DFT results

Calculations on VAgTeO6 (P-31c) with r²SCAN yield a compression modulus of 86 GPa.

With r2SCAN+rVV10, we obtain for PbSrO2 (P2_1/m) a shear modulus G of 37 GPa and a Young's modulus of elasticity of 95 GPa.

With r2SCAN+rVV10, we obtain for the (10-12) surface of Sc10In3Te3 (P-62m) a workfunction of 3.79 eV.

Calculations on the (100) surface of HfTe2 (Fd-3m) with PET-MAD, on structures that it relaxed and DFT didn't (remark: on (100), nearest to Te) yield a MLIP activation barrier Ea for H2 dissociation from the gas phase at MLIP-optimized geometries of 1.04 eV.

Calculations on CuGa5Se8 (C2) with r2SCAN+rVV10 yield an E_f of -0.66 eV per atom.

With HSE, we obtain for Tm2O2Se (P-3m1) (remark: 4f levels left out) a theoretical minimum direct energy gap of 3.17 eV.

With r²SCAN, we obtain for InCu5Sc12 (Immm) a net magnetic moment μ of 0.00 μB per atom.

Calculations on the (102) facet of Ga5CoZr (P4/mmm) (non-spin-polarized) with GGA-PBEsol yield an E_surf of 1.31 J m-2.

With DD-r2SCANH with spin-orbit coupling, we obtain for AgMgF3 (R-3c) a theoretical band-gap energy of 6.79 eV.

With r²SCAN, we obtain for Ni6MgSi4 (P-6m2) a mass per unit volume of 6.13 g/cm^3, an energy above the convex hull of competing phases of 24 meV atom⁻¹, an atomisation energy per atom of 4.88 eV per atom and a D(EF) of 0.32 per eV per atom.

With r²SCAN, we obtain for Ga3Ni12W (P4/mmm) a mass per unit volume of 10.17 g/cm^3, an energy above the convex hull of competing phases of 0 meV atom⁻¹, an atomisation energy per atom of 4.76 eV per atom and a D(EF) of 0.35 per eV per atom.

Calculations on GaK3S3 (P2_1/c) with r²SCAN yield a hydrogenic donor binding energy of 87.9 meV, an orbit radius of a donor electron in the hydrogenic model of 9.7 Å and a static dielectric constant for point-charge screening of 9.2.

With r2SCAN+rVV10, we obtain for the (11-22) facet of BaGeTeO6 (P312) an E_surf of 1.03 J m-2.

Calculations on V3Ba2O9 (Cc) with r2SCAN+U yield a mass per unit volume of 4.72 g/cm^3 and an energy above the convex hull of competing phases of -6 meV atom⁻¹.

With HSE, we obtain for Hg3SeS2 (Cc) an average volume per atom of 27.1 A^3/atom.

In experiments on BaSbO2Cl (Cmcm), the volume is 20.63 Å³/atom (diffraction). Calculations on BaSbO2Cl (Cmcm) with r2SCAN+rVV10 yield an average volume per atom of 20.6 A^3/atom.

Calculations on interstitial H (H(i)) in ordered NiGe0.5Si0.5 (P2_1/m) with r²SCAN yield a binding energy of a single interstitial H atom of -0.93 eV, an effective volume of one added hydrogen atom of 3.4 Å3 and a difference in total cell magnetic moment (with minus without one interstitial H atom) of 0.00 μB.

With r2SCAN+U, we obtain for BaV2O10As2 (Cc) a mass per unit volume of 4.64 g/cm^3 and an energy above the convex hull of competing phases of 6 meV atom⁻¹.

Calculations on Al3AgAs2Te2 (P-4m2) with r²SCAN yield an E_f of -0.50 eV per atom.

Calculations on interstitial B (B(i)) in CsCl-type ZnRh with r²SCAN yield a binding energy of a single interstitial B atom of -0.17 eV, an effective volume of one added boron atom of 10.7 Å3 and a difference in total cell magnetic moment (with minus without one interstitial B atom) of 0.00 μB.

Calculations on the (001) surface of BaSn2P2 (P42mc) with r2SCAN+rVV10 (remark: may be polar) yield an E_surf of 0.70 J m-2.

With r2SCAN+rVV10, we obtain for In3Te4 (P-3m1) an average volume per atom of 35.5 A^3/atom.

With GGA-PBEsol, we obtain for Ti6CO2 (P-31m) a compression modulus of 200 GPa.

With r²SCAN, we obtain for Rh2Ac5O12 (C2/m) an average volume per atom of 16.6 A^3/atom.

With r²SCAN, we obtain for NaYPO4F (C2/m) a high-frequency dielectric constant ε∞ (r2SCAN) of 2.77.

Calculations on TiZr5N6 (C2/m) (element: Zr) with r²SCAN yield an average Zr 3d5/2 screening shift of 0.25 eV.

With r²SCAN, we obtain for orthorhombic NiGdO3 an E_f of -2.46 eV per atom.

When Zn2SiO4 (willemite, R-3) is measured, the band gap is 5.4 eV. With HSE, we obtain for Zn2SiO4-II a theoretical band-gap energy of 4.73 eV.

Calculations on Na7Sr8Mn8CuH48 (Imm2) with r²SCAN yield a compression modulus of 35 GPa.

With r2SCAN+D4, we obtain for LuSb24As7S48 (Cm) a net magnetic moment μ of 0.00 μB per atom.

With DFT (HSE06), we obtain for spinel Fe2MnO4 (start: HSE06) a bandgap of the HSE06 calculation used as input to G0W0 of 1.62 eV.

Calculations on Ru3FeCe2 (R-3m) with r2SCAN+rVV10 yield a mass per unit volume of 10.25 g/cm^3, an energy above the convex hull of competing phases of 41 meV atom⁻¹, an atomisation energy per atom of 5.88 eV per atom and a D(EF) of 0.84 per eV per atom.